{"compound": "orthorhombic WMo (010)", "space_group": "Cmmm", "system": "11.1 Å thin film", "method": "DFT (LDA)", "computed energy band gap [eV]": 0.0}
{"compound": "rhombohedral CdZnSeTe (11-20)", "space_group": "R3m", "system": "6.6 Å thin film", "method": "HSE06@PBE", "computed energy band gap [eV]": 2.3}
{"compound": "rhombohedral HgZnSe2 (11-20)", "space_group": "R3m", "system": "10.4 Å thin film", "method": "hybrid DFT (HSE06)", "computed energy band gap [eV]": 1.7}
{"compound": "NbP", "space_group": "I41md", "system": "(110) surface, 3.5 Å film", "measured": "bulk NbP (non-centrosymmetric tetragonal, I41md): band gap 0 eV (metallic, no gap)", "method": "DFT (r2SCAN)", "computed energy band gap [eV]": 0.0}
{"compound": "orthorhombic germanium monosulfide", "system": "atomically thin sheet, layer count 3", "measured": "GeS (Pnma): band gap 1.6 eV (nanostructure, 60 layers, absorption edge)", "method": "PBE0@PBE", "computed energy band gap [eV]": 2.6}
{"compound": "hexagonal NaBeAs (11-20)", "space_group": "P6_3/mmc", "system": "3.8 Å thin film", "method": "HSEsol", "computed energy band gap [eV]": 2.3}
{"compound": "MnAlGe (manganese aluminum germanide)", "system": "(100) thin film, with a thickness of about 10 Å", "method": "vdW-DF2", "computed energy band gap [eV]": 0.0}
{"compound": "alpha-molybdic oxide", "measured": "band gap 3.2 eV (orthorhombic alpha-MoO3)", "method": "HSE06@PBE", "computed energy band gap [eV]": 3.3}